DFT results

| Formula | Symmetry | Case | Method | Result | experiment |
|---|---|---|---|---|---|
| ordered Ga0.5Al0.5As | P3m1 | - | optPBE-vdW | computed lowest direct band-gap energy E_dir 0.516 eV | - |
| CuGaSTe | I2_12_12_1 | - | HISS | computed lowest direct band-gap energy E_dir 1.886 eV; hole effective mass mh* harmonically averaged over directions 0.300 mₑ | - |
| BeZnTe2 | P-4m2 | uniaxial strain ∥ [110]: +0.8% | HSE06 | computed lowest direct band-gap energy E_dir 2.811 eV | - |
| tetragonal SiS2 | I-42d | -0.5% uniaxial strain along [100] | MN12-SX | computed lowest direct band-gap energy E_dir 4.277 eV | - |
| WSTe | R3m | - | r²SCAN+D3(BJ) | computed lowest direct band-gap energy E_dir 1.630 eV | - |
| KLiSe | P4/nmm | at 4.5 GPa | PBEsol | computed lowest direct band-gap energy E_dir 3.175 eV | - |
| Ag2CdSnSe4 | I-42m | +4.5% biaxial strain in the (110) plane | HSE06 | computed lowest direct band-gap energy E_dir 0.577 eV; elastic strain energy 25.54 meV atom⁻¹; mean in-plane stress σ∥ (positive = tensile) 3.216 GPa | - |
| HgSbO2F | P2_1/m | using the CdSbO2F cell parameters | HSE06 | computed lowest direct band-gap energy E_dir 1.949 eV | - |
| ordered Ga0.75Al0.25N | Amm2 | uniaxial strain ∥ [001]: +3%, transverse dimensions constant | HSE06 | computed lowest direct band-gap energy E_dir 3.237 eV | Ga0.75Al0.25N (alloy, P63mc): band gap 3.95 eV (film, 106 nm, 300 K, spectroscopic ellipsometry) |
| LaSc3InN5 | Imm2 | using the YSc3InN5 cell parameters | r²SCAN | computed lowest direct band-gap energy E_dir 0.491 eV | - |
| InNbF6 | Fm-3m | - | vdW-DF | computed lowest direct band-gap energy E_dir 2.737 eV | - |
| Ba4Ge3O10 | I4/mmm | - | r²SCAN | computed lowest direct band-gap energy E_dir 1.313 eV | - |
| ZrSe2I2 | C2/m | - | r²SCAN+D3(BJ)-ATM | computed lowest direct band-gap energy E_dir 1.446 eV | - |
| BeCdSe2 | Cm | -2.25% biaxial strain in the (010) plane, other dimensions held | TASK | computed lowest direct band-gap energy E_dir 3.191 eV | - |
| SrN6 | Fddd | under 2.5 GPa | r²SCAN | computed lowest direct band-gap energy E_dir 4.195 eV | - |
| BN | Fmm2 | - | HISS | computed lowest direct band-gap energy E_dir 6.731 eV | BN (hexagonal layered, P63/mmc): smallest direct gap 6.36 eV (film, 300 K, photocurrent excitation spectroscopy) |
| Al2S3 | C2/m | - | HSE06+D3(BJ) | computed lowest direct band-gap energy E_dir 3.257 eV | Al2S3 (α, P61): band gap 4.1 eV (300 K) |
| Ga2AlPSb2 | Imm2 | using the Ga2AlPAs2 cell parameters | HSE06 | computed lowest direct band-gap energy E_dir 0.945 eV | - |
| stannite Cu2CdGeSe4 | I-42m | - | B3PW91 | computed lowest direct band-gap energy E_dir 1.148 eV | band gap 1.29 eV (300 K) |
| ZnSiS3 | R-3 | - | vdW-DF-C09 | computed lowest direct band-gap energy E_dir 1.383 eV | - |
| Ba2YAgO4 | P4/mmm | - | DD-r²SCANH | computed lowest direct band-gap energy E_dir 4.002 eV | - |
| CsClF2 | R-3m | - | PBEsol | computed lowest direct band-gap energy E_dir 3.674 eV | - |
| BeZn3Te4 | I-42m | (001) in-plane biaxial strain of +2%, no out-of-plane cell relaxation | PBEsol | computed lowest direct band-gap energy E_dir 1.561 eV | - |
| Na2HgCl4 | Cmmm | - | TASK | computed lowest direct band-gap energy E_dir 3.832 eV | - |